Compound & Symmetry & System & Functional & Remark & Enthalpy of formation [eV/atom] & expt. \\
\hline
Ni$_3$Co$_3$FeMn & R$\bar{3}$m & - & SevenNet-0 (machine-learned potential) & - & 0.0 & - \\
NbMo3Se2Te6 & Imm2 & - & PET-MAD-S 1.6 (machine-learned potential) & doubtful: it includes the strain energy of another functional's geometry & -0.5 & - \\
Pb$_6$Se$_3$TeS$_2$ & P2 & - & DFT-r2SCAN & - & -0.6 & - \\
titanium orthosilicate & P2 & - & SevenNet-l3i5 (machine-learned potential) & - & -2.9 & - \\
ordered W$_{0.5}$Mo$_{0.5}$S$_{0.5}$Te$_{1.5}$ & Imm2 & - & rev-vdW-DF2 & - & -0.3 & - \\
PdRuGe$_2$ & Pmc2$_1$ & - & DFT-PBEsol & - & -0.4 & - \\
Sn$_2$SiGe$_3$ & P3m1 & - & DFT-r2SCAN & - & 0.1 & - \\
ordered W$_{0.5}$Mo$_{0.5}$ & R$\bar{3}$m & - & SCAN & - & 0.4 & - \\
PtSnS$_2$Se$_2$ & Imm2 & - & DFT-r2SCAN & doubtful: it includes the strain energy of another functional's geometry & -0.5 & - \\
L11 AgPt & R$\bar{3}$m & - & DFT-PBE & doubtful: it includes the strain energy of another functional's geometry & 0.0 & - \\
Sc2O3 & P-3m1 & - & DFT-r2SCAN & doubtful: it includes the strain energy of another functional's geometry & -3.8 & Sc2O3 (Ia-3): formation enthalpy = -455.4 kcal/mol, or -3.95 eV/atom (298 K) \\
Ga$_3$N$_2$P & P3m1 & - & DFT-r2SCAN & doubtful: it includes the strain energy of another functional's geometry & -0.4 & - \\
ZrSnS$_4$ & P3m1 & - & rVV10 & doubtful: it includes the strain energy of another functional's geometry & -1.1 & - \\
ordered InAs$_{0.6}$Sb$_{0.4}$ & R3m & - & DFT-PBE & - & -0.2 & - \\
CuTi & P$\bar{6}$m2 & - & SCAN & - & 0.1 & CuTi (P4/nmm): formation enthalpy = -22.2 kJ/mol (powder, calorimetry) \\
WZrSi$_2$ & Pmmm & - & DFT-PBE & doubtful: it includes the strain energy of another functional's geometry & -0.1 & - \\
InB$_5$N$_6$ & Cm & - & PET-MAD-S 1.6 (machine-learned potential) & doubtful: it includes the strain energy of another functional's geometry & -0.9 & - \\
Pd$_2$AgGe & Fm$\bar{3}$m & - & DFT-r2SCAN & doubtful: it includes the strain energy of another functional's geometry & -0.2 & - \\
VCuLa$_2$O$_6$ & P4/mmm & - & DFT-PBEsol & - & -2.6 & - \\
B20 nickel monosilicide & P2$_1$3 & - & AM05 & doubtful: it includes the strain energy of another functional's geometry & -0.5 & NiSi (Pnma): formation enthalpy = -86.3 kJ/mol, or -0.447 eV/atom \\
AlFeLa$_2$O$_6$ & P4/mmm & - & DFT-PBE & - & -2.8 & - \\
HfAl$_2$MgO$_6$ & Pmma & Pmma-ordered, unlike-pair fraction 33% & MACE-MPA-0 (machine-learned potential) & - & -3.1 & - \\
ordered Mg$_{0.75}$Zn$_{0.25}$O & Cmmm & - & DFT-PBE & - & -2.3 & - \\
W$_5$V$_2$N$_7$ & Amm2 & - & DFT-r2SCAN & doubtful: it includes the strain energy of another functional's geometry & -0.5 & - \\
Ti$_3$SrBa$_2$O$_9$ & Pm & - & DFT (LDA) & doubtful: it includes the strain energy of another functional's geometry & -3.6 & - \\
WNbS$_4$ & P$\bar{6}$m2 & - & r²SCAN+rVV10 & doubtful: it includes the strain energy of another functional's geometry & -1.1 & - \\
Cu$_2$AgNi & P2 & - & DFT-r2SCAN & doubtful: it includes the strain energy of another functional's geometry & 0.2 & - \\
ordered In$_{0.4}$Al$_{0.6}$P & Imm2 & - & PET-OMAD-S+D3(BJ) (machine-learned potential) & - & -0.4 & - \\
ordered Ta$_{0.25}$Nb$_{0.75}$N & Pmm2 & - & DFT-PBE & - & -1.1 & - \\
LiNbO3-type lithium tantalate & - & R3c starting geometry & revPBE & - & -2.5 & formation enthalpy = -1419.2 kJ/mol (hexagonal, 298 K) \\
Pb4Sn3Ge & P-43m & - & MACE-MPA-0 (machine-learned potential) & - & 0.2 & - \\
PbHgSTe & P3m1 & - & PBE+D3(BJ) & doubtful: it includes the strain energy of another functional's geometry & -0.2 & - \\